| Crystal | Symmetry | System | Functional | Remark | net magnetization [μ_B/atom] | experimental value |
|---|---|---|---|---|---|---|
| PdNi3 | C2/m | (010) surface, 3.9 Å film | DFT-r2SCAN | - | 0.72 | - |
| Fe2Pt2Ni3 | C2/m | - | DFT-PBEsol | - | 1.14 | - |
| Pb₂ZnReO₆ | I4/m | - | DFT-r2SCAN | - | 0.10 | - |
| CoCrAs₂(100) | Pmn2₁ | 3.5-Å-thick slab | DFT-PBEsol | - | 0.51 | - |
| Cs₂NaTiCl₆ | - | (110) thin film, ≈11-Å-thick layer | SOGGA | - | 0.10 | - |
| MnRhP(001) | Pnma | 10.5-Å-thick slab | DFT-r2SCAN | - | 1.21 | - |
| CoSb₂F₁₂ | P1̄ | isolated sheet, 1 layer thick | rVV10 | - | 0.20 | - |
| Cs2MnF2Cl4 | I4/mmm | (100) surface, 3.4 Å film | DFT-PBEsol | - | 0.33 | - |
| Co₂Pt(001) | I4₁/amd | 5.5-Å-thick slab | DFT-PBEsol | doubtful | 1.42 | - |
| MnHfF6 | R-3 | (10-10) surface, 6.7 Å film | DFT-HSE06 | - | 0.62 | - |
| Nb5Cr4Fe | P4/mmm | (101) surface, 6.0 Å film | r2SCAN+rVV10 | - | 0.89 | - |
| Fe₂SnPb₃ | Fmm2 | - | DFT-PBEsol | - | 0.73 | - |
| FeGeO3 clinopyroxene | C2/c | - | HSE12 | - | 0.80 | - |
| Ca₄MnHgO₆ | C2/m | - | DFT-HSE06 | - | 0.42 | - |
| ZrTaCo₄ | F4̄3m | - | DFT (LDA) | doubtful: the smearing may have much effect on the result | 0.00 | - |
| Sc₃RhCo₂(101) | P4/mmm | 8.9-Å-thick slab | DFT-HSE06 | - | 0.20 | - |
| MnPt₇Si₂(100) | I4/mmm | 5.9-Å-thick slab | HSE12s | not the ground state | 0.51 | - |
| V₂Sn₂S₅Se₃ | Cm | isolated sheet, 1 layer thick | rVV10 | - | 0.11 | - |
| V₂MnBr₆ | C2/m | - | r2SCAN+rVV10 | not the ground state | 1.22 | - |
| CsCuF₃(100) | P4/mbm | 6.4-Å-thick slab | r2SCAN+rVV10 | - | 0.20 | - |
| KCrO₂(112̄0) | P6₃/mmc | 6.1-Å-thick slab | r2SCAN+rVV10 | not the ground state | 0.75 | - |
| TmCo2B2C | I4/mmm | (100) surface, 6.9 Å film | DFT-PBEsol | - | 0.39 | - |
| UIrSi₃ | I4mm | - | DFT-r2SCAN | - | 0.54 | saturation moment per atom 0.132 μB (single crystal, in a saturating field, along c, 2 K, magnetisation) |
| Fe₂Ir(110) | C2/m | 5.3-Å-thick slab | DFT (LDA) | - | 2.18 | - |